Calculated properties

As measured, MoS2 (P63/mmc) has an electron affinity of 4 eV. LDA gives a free-standing 2D crystal of 3R-molybdenum disulphide (4 layers) (remark: doubtful) an electron affinity of 4.55 eV.
LDA predicts that the (11-20) surface plane of trigonal Sn2GePb (P3m1) (9.0 Å film) (remark: doubtful: it includes the strain energy of another functional's geometry) has a surface energy of 0.47 J/m2.
LDA predicts that the (110) surface plane of tetragonal palladium monosilicide (P4/nmm) (9.6 Å film) (remark: doubtful) has a density of states within about 0.2 eV of the Fermi level of 0.231 states/eV per atom.
Experimentally, Si0.5Ge0.5 (alloy, amorphous) has an optical gap of 1.45 eV (film, hydrogenated a-Si,Ge:H, about 50 at.% Ge, glow discharge, Tauc plot). PBEsol predicts that silicon-site indium (In_Si) (next to 2 Ge and 2 Si) in tetragonal ordered Si0.5Ge0.5 (I-4m2) (1 in 15) has a computed widest gap near the Fermi level of 0.315 eV and a computed gap between filled and empty levels of 0.000 eV.
r2SCAN+D3(BJ) predicts that WSSe (P-3m1) has a volume of 19.2 Å³/atom.
LDA gives rocksalt indium monoselenide a density of states within about 0.4 eV of the Fermi level of 0.423 states/eV per atom.
Experiment gives bulk MgCl2 (R-3m) a band gap of 9.2 eV. rev-vdW-DF2 predicts that a free-standing 2D crystal of orthorhombic magnesium dichloride (Pmma) (3 layers) has a computed smallest direct gap of 4.314 eV.
LDA predicts that LiFeSSe (P3m1) has a density of states within about 0.4 eV of the Fermi level of 0.656 states/eV per atom.
PBE gives orthorhombic PbSiGe2 (Pmn21) a lattice constant a of 4.194 Å, a lattice constant b of 8.530 Å, a lattice constant c of 6.042 Å, a density of 5.848 g/cm³, a mean distance to the nearest neighbour of 2.506 Å and a shortest distance between two atoms of 2.420 Å.
PBE predicts that the (100) surface of VMoPt4 (C2/m) (4.2 Å film) has a density of states within about 0.2 eV of the Fermi level of 1.986 states/eV per atom.
r2SCAN predicts that a neutral Cs vacancy in rock-salt CsF (Fm-3m) (32-atom cell) has a net spin moment of the cell of 1 μB and a largest spin moment on one atom of 0.076 μB.
SevenNet-0 (machine-learned potential) gives tetragonal ordered Zn0.5Cd0.5O (P-4m2) a volume of 14.6 Å³/atom.
In experiments on HfTiO4 (orthorhombic alpha-PbO2 type, disordered, Pbcn), the formation enthalpy is -2034 kJ/mol (powder, 298 K, oxide-melt solution calorimetry with tabulated oxide enthalpies). RPBE predicts that monoclinic ordered Hf0.5Ti0.5O2 (P2/c) (remark: doubtful: it includes the strain energy of another functional's geometry) has a formation energy of -3.06 eV/atom.
AM05 gives orthorhombic Cd3ZnTe3Se (Amm2) a formation energy of -0.34 eV/atom.
Measurements on Au (Fm-3m) find a mean surface energy of 1.4 J/m² (solid-vapor). EAM (force field) predicts that the (311) surface plane of gold (11.1 Å film) has a surface energy of 1.50 J/m2.
PBE+D3(BJ) predicts that a free-standing 2D crystal of rhombohedral ordered GaTe0.5Se0.5 (R3m) (3 layers) (remark: doubtful) has an electron affinity of 4.73 eV.